Q: What does SOGGA11 give for ordered Mg0.25Cd0.25Hg0.5S in I-42m, #121?
A: The cell volume per atom is 27 A^3/atom.

Task: estimate the PET-OMat-S (machine-learned potential) result for Zr2NbCo2 in Immm, #71.
Answer: cell volume per atom 17 A^3/atom

Task: estimate the DFT-LDA result for ordered K0.25Rb0.75HPo in Imm2, #44.
Answer: cell volume per atom 31 A^3/atom

Q: What does r2SCAN meta-GGA give for ordered Cs1.5Rb0.5AuP in Pm, #6?
A: The cell volume per atom is 34 A^3/atom.

Task: estimate the HSEsol result for ordered Si0.5Sn0.5 in C2/c, #15.
Answer: cell volume per atom 26 A^3/atom

Q: What does r2SCAN-L give for ScZrAl4 in F-43m?
A: The cell volume per atom is 17 A^3/atom.

Task: estimate the PET-OMAD-S+D3(BJ) (machine-learned potential) result for RhAsSe in P2_13, #198.
Answer: cell volume per atom 17 A^3/atom

Q: What does MACE-MPA-0 (machine-learned potential) give for TaSnSe2 in P-6m2, #187 (-1.5% strain applied along the [1-100] axis)?
A: The cell volume per atom is 24 A^3/atom.

Task: estimate the r2SCAN meta-GGA result for LaZr3 in Cmmm, #65.
Answer: cell volume per atom 25 A^3/atom

Task: estimate the mBEEF result for LaY2O4I in P4/mmm, #123.
Answer: cell volume per atom 19 A^3/atom

Task: estimate the PET-OMat-S (machine-learned potential) result for Mo4CuGa in I422, #97.
Answer: cell volume per atom 15 A^3/atom

Q: What does MACE-MPA-0 (machine-learned potential) give for ScLiO2 in P6_3/mmc, #194?
A: The cell volume per atom is 13 A^3/atom.

Task: estimate the r2SCAN meta-GGA result for MnFeNiGa in Imm2.
Answer: cell volume per atom 12 A^3/atom

Task: estimate the MACE-MPA-0 (machine-learned potential) result for Ga3AlNAs3 in Cm.
Answer: cell volume per atom 20 A^3/atom

Task: estimate the r2SCAN meta-GGA result for TiNb2VN4 in Pmm2, #25.
Answer: cell volume per atom 10 A^3/atom

Task: estimate the r2SCAN meta-GGA result for rock-salt GaN in Fm-3m, #225.
Answer: cell volume per atom 9 A^3/atom
As measured, GaN (P63mc) has a volume of 11.52 Å³/atom (diffraction).